Mo4ZrRuN6 (space group P3m1, No. 156), ε_[1-100] = +2%, uniaxial by PBE+rVV10L -> density of states within about 0.4 eV of the Fermi energy 0.552 states/eV per atom
GaSc2YN4 (space group Cm, No. 8) by DFT (PBEsol) -> formation energy from the elements -1.49 eV per atom
TiSiC2 (space group P3m1, No. 156) by r2SCAN meta-GGA -> cell volume per atom 11.7 A^3/atom
strontium magnesium fluoride (space group P4/nmm, No. 129) by vdW-DF-cx -> cell volume per atom 13.3 A^3/atom; vs experiment: SrMgF4 (P21): volume = 13.20 Å³/atom (150 K, diffraction)
NaAs (space group P4/mmm) by BLYP -> calculated band-gap energy 0.00 eV
pyrargyrite silver thioantimonite, under biaxial strain of +2.4% in the (0001) plane by DFT-LDA -> harmonic mean of the directional hole effective masses 0.402 mₑ, E(ε) − E(0) 1.025 meV atom⁻¹, mean in-plane stress σ_∥ (positive = tensile) 0.261 GPa
Cd2AsH (space group P4/mmm, No. 123) by DFT (PBEsol) -> ρ 7.002 g cm⁻³, average distance from each atom to its closest neighbor 2.355 Å, unit cell dimension a 4.362 Å, c-axis lattice parameter 3.749 Å, average distance from the Cd site to its 2 nearest neighbors 2.181 Å
cobalt monogermanide (space group P63/mmc, No. 194) by DFT (PBEsol) -> ρ 6.891 g cm⁻³, average distance from each atom to its closest neighbor 2.291 Å, unit cell dimension a 3.997 Å, c-axis lattice parameter 4.582 Å, shortest Co–X distance (X any atom) 2.291 Å; vs experiment: CoGe (Ni3Sn4 type, C2/m): density = 8.24 g/cm³ (pycnometric)
ZrWS2 (space group Pmm2) by GFN1-xTB (tight binding) (remark: doubtful: it relaxed to a cell whose proportions differ from the given one's by over 8%) -> cell volume per atom 18.3 A^3/atom
cubic perovskite lanthanum aluminate, ε_[110] = +3%, uniaxial by DFT (PBE) -> cell volume per atom 11.3 A^3/atom; vs experiment: unstrained LaAlO3 (Pm-3m): volume = 11.11 Å³/atom (diffraction)
SrFCl (space group P4/nmm, No. 129) by DFT-LDA -> cell volume per atom 18.4 A^3/atom; vs experiment: volume = 19.74 Å³/atom (diffraction)
NbTaLi2O6 (space group R3, No. 146), under an applied pressure of 2 GPa by PBEsol0 -> calculated smallest direct gap 5.816 eV